* Zn₂SSe(010) surface (Cm), 5.8-Å-thick slab: PBE0@PBE calculated smallest direct gap 4.302 eV
* Bi₄InSbTe₉ (Cm), two-dimensional structure, 2L: HSE06+D3(BJ) calculated smallest direct gap 0.855 eV
* In₆Se₅S (Cm): PBE+D3(BJ) calculated smallest direct gap 0.386 eV
* CuAlNCl(112̄0) surface (P3m1), 8.1-Å-thick slab: PBE calculated smallest direct gap 1.344 eV
* Li4AlTaO6 (Amm2), (010) surface, 5.2 Å film: PBEsol calculated smallest direct gap 3.301 eV
* MgZnO2 (P3m1): HSE06@PBE calculated smallest direct gap 3.591 eV; vs measured: MgZnO2 (alloy, P63mc): band gap 4.5 eV (film)
* SiSn (P63mc), (10-10) surface, 3.7 Å film, hydrogen-capped: HSE06@PBE calculated smallest direct gap 2.083 eV
* SrH2 (Fm-3m), (311) surface, 10.6 Å film: HSE06@PBE calculated smallest direct gap 3.265 eV
* ZnHgSTe(112̄0) surface (R3m), 6.5-Å-thick slab: PBE calculated smallest direct gap 1.061 eV
* Ga₂TeSe (P6₃mc), two-dimensional structure, 2L: r2SCAN+D3(BJ) calculated smallest direct gap 1.341 eV; vs measured: GaTe0.5Se0.5 (alloy, monoclinic, C2/m): band gap 1.8 eV (nanostructure, photoluminescence)
* Cs₂SnI₆ (cesium hexaiodostannate(IV)) (Fm3̄m): r²SCAN calculated smallest direct gap 0.482 eV
* W₃S₄Se₂ (Cm), two-dimensional structure, 2L: LDA calculated smallest direct gap 1.579 eV
* SrSiN2 (P21/c): SCAN calculated smallest direct gap 3.614 eV; vs measured: optical gap 4.2 eV (roughly, at an unstated temperature)
* ScAl₃O₆(101̄0) surface (P3̄m1), 5.4-Å-thick slab: PBE calculated smallest direct gap 3.082 eV
* RbKBrI(110) surface (P4/mmm), 3.5-Å-thick slab: HSE03 calculated smallest direct gap 4.664 eV
* Li₃AlGa₂S₆ (C2), two-dimensional structure, 1 ML: HSE06@PBE calculated smallest direct gap 3.811 eV
* orthorhombic germanium monoselenide, two-dimensional structure, 4L: HSE06@PBE calculated smallest direct gap 1.368 eV; vs measured: GeSe (Pnma): smallest direct gap 1.52 eV (nanostructure, 4 layers, diffuse reflectance)
* PbI2 (Cmce), sheet, 1 layer: HSE06@PBE calculated smallest direct gap 3.579 eV; vs measured: PbI2 (R-3m): band gap 2.98 eV (film, 1 layer, scanning tunnelling spectroscopy)
* Ag₃PS₄ (silver tetrathiophosphate) (Pmn2₁), (100) surface plane, 7.5-Å-thick slab: HSE06@PBE calculated smallest direct gap 3.302 eV; vs measured: bulk Ag3PS4 (Pmn21): optical gap 2.43 eV (at room temperature, by diffuse reflectance)
* Ti₃SeS₂(010) surface (Cm), 6.5-Å-thick slab: r²SCAN (remark: doubtful: the gap is so narrow that the bands may be crossed or inverted) calculated smallest direct gap 0.149 eV
* orthorhombic germanium(II) sulfide (Pnma): HSE06@PBE calculated smallest direct gap 1.807 eV; vs measured: smallest direct gap 1.6 eV (single crystal, room-temperature absorption)
* Mg₃H₂Cl₄(100) surface (I4/mmm), 7.3-Å-thick slab: HSE06@PBE calculated smallest direct gap 5.680 eV
* InI, (001) film, about 12 Å thick, with Tl for the outermost In: HSEsol calculated smallest direct gap 2.104 eV
* 1T-tin(IV) sulfide, two-dimensional structure, 4L: HSE06@PBE calculated smallest direct gap 2.584 eV; vs measured: bulk SnS2 (P-3m1): smallest direct gap 2.88 eV (optical measurement)
* Cd2SeTe (P3m1), (11-20) surface, 6.6 Å film: LDA calculated smallest direct gap 1.671 eV
* LiBeP(100) surface (P4/nmm), 9.0-Å-thick slab: PBE calculated smallest direct gap 1.595 eV
* w-BN (P63mc), (11-20) surface, 7.6 Å film: HSE06 calculated smallest direct gap 5.690 eV; vs measured: BN (hexagonal (layered), P63/mmc): smallest direct gap 6.42 eV (film, 300 K, photocurrent excitation spectroscopy)
* Bi₂Se₃ (bismuth triselenide) (Pnma), (100) surface plane, 5.8-Å-thick slab: PBEsol+D3 calculated smallest direct gap 1.248 eV; vs measured: bulk Bi2Se3 (tetradymite, R-3m): band gap 0.27 eV (298 K)
* hafnon (hafnium orthosilicate): HSE06@PBE calculated smallest direct gap 7.892 eV
* Sb₂Se₃ (antimony(III) selenide) (Pnma): BLYP+D3 calculated smallest direct gap 0.827 eV; vs measured: smallest direct gap 1.17 eV (orthorhombic, 298 K)
* ZrTiN₂Cl₂ (P2/m), two-dimensional structure, 2L: LDA calculated smallest direct gap 1.531 eV
* PbSnTe₂(110) surface (P4/mmm), 16.2-Å-thick slab: HSE06@PBE calculated smallest direct gap 0.689 eV